ZrAl4C4 (zirconium aluminum carbide) in R3m / r²SCAN / magnetic moment: 0.00 Bohr magnetons per atom
Co2F3 (cobalt fluoride) in R-3c, start: HSE06 / spin-polarised G0W0 from HSE06 (with PBEsol+U's spin-orbit coupling added) / G0W0(HSE06) quasiparticle gap including SOC: 3.12 eV / splitting between majority- and minority-spin CBMs (HSE06-based G0W0, SOC included): 0.00 eV / HSE06+G0W0+SOC energy of the lowest empty d level relative to the conduction band minimum: 1.50 eV
CaMnSn intermetallic in P4/nmm / r2SCAN+rVV10 / density ρ: 4.77 g/cm^3 / formation energy ΔEcp relative to the most competing phases: -37 meV per atom / cohesive energy of the solid: 3.60 eV/atom
C2S (Ca2SiO4) in P63mc / r²SCAN / cell volume per atom: 13.8 Å³/atom; vs observed: Ca2SiO4 (P21/c): volume = 12.32 Å³/atom (diffraction)
BaSrIrH5 (barium strontium iridium hydride) in Imm2 / r²SCAN / magnetic moment: 0.00 Bohr magnetons per atom
ZnVBrCl3 in Pmc21 / r2SCAN+U / cell volume per atom: 25.8 Å³/atom
CsO2Sb in C2/c / PBE / formation energy per atom: -1.48 eV/atom
Ba2AsF in P4/nmm / r2SCAN+rVV10 / density ρ: 5.22 g/cm^3 / cohesive energy of the solid: 4.48 eV/atom
SiC in Imm2 / PBE / cell volume per atom: 10.7 Å³/atom; vs observed: SiC (R3m): volume = 10.36 Å³/atom (diffraction)
MnCoP (manganese cobalt phosphide) in Pnma, transition: Curie / r2SCAN disordered spins / mean-field Curie temperature from disordered local moments: 1445 K
Zr2CuAl3 in P63/mmc, no spin / r²SCAN / cell volume per atom: 16.8 Å³/atom
LiCuO2 (lithium copper oxide) in R-3m / HSE06+D3 / cell volume per atom: 8.2 Å³/atom
La6PtI10 (lanthanum platinum iodide) in P-1 / r2SCAN+rVV10 / density ρ: 5.38 g/cm^3 / formation energy ΔEcp relative to the most competing phases: 18 meV per atom / cohesive energy of the solid: 4.31 eV/atom
LiBiS2 (lithium bismuth sulfide) in R-3m / r2SCAN+D4 / theoretical energy gap: 1.74 eV
CrO3Sb in Pnma / r2SCAN+U / maximum local magnetic moment: 2.45 Bohr magnetons / μ0M: 0.00 T / E(lowest non-FM order) − E(FM): -4 meV per magnetic atom
Yb2AlGe2 in P4/mbm / r²SCAN / bulk modulus B: 70 GPa
AgCl6CsSi in P-1 / PET-MAD, harmonic (on a structure that the potential relaxed and DFT didn't) / MLIP-predicted lowest ω_opt(Γ) (< 0 if imaginary): 13 cm⁻¹ / highest zone-centre mode wavenumber from an ML force field neglecting LO/TO splitting: 625 cm⁻¹ / lowest vibrational wavenumber among modes that double the unit cell (machine-learned force field, negative when imaginary): 6 cm⁻¹ / highest phonon wavenumber calculated with a machine-learning force field: 625 cm⁻¹
BiBrGdI5 in P-1 / r2SCAN+rVV10 / formation energy per atom: -1.11 eV/atom
HfZrP (hafnium zirconium phosphide) in P63mc / r²SCAN / magnetic moment: 0.09 Bohr magnetons per atom
K2CuMnBr6 in P4/mbm / r2SCAN+U+rVV10 / magnetic moment: 0.43 Bohr magnetons per atom
cadmium indium sulfide (CdIn2S4) in Fd-3m / r²SCAN / cell volume per atom: 23.2 Å³/atom; vs observed: volume = 22.48 Å³/atom (diffraction)
GdTiVB6 (gadolinium titanium vanadium boride) in Pmma / PBE / density ρ: 6.16 g/cm^3 / formation energy ΔEcp relative to the most competing phases: 10 meV per atom / cohesive energy of the solid: 6.56 eV/atom / density of states at the Fermi energy: 0.17 per eV per atom
Sc2NiSi2 (scandium nickel silicide) in C2/m / PBE / magnetic moment: 0.08 Bohr magnetons per atom
Dy2SiTe in C2/m / PBEsol / density ρ: 7.68 g/cm^3 / density of states at the Fermi energy: 0.20 per eV per atom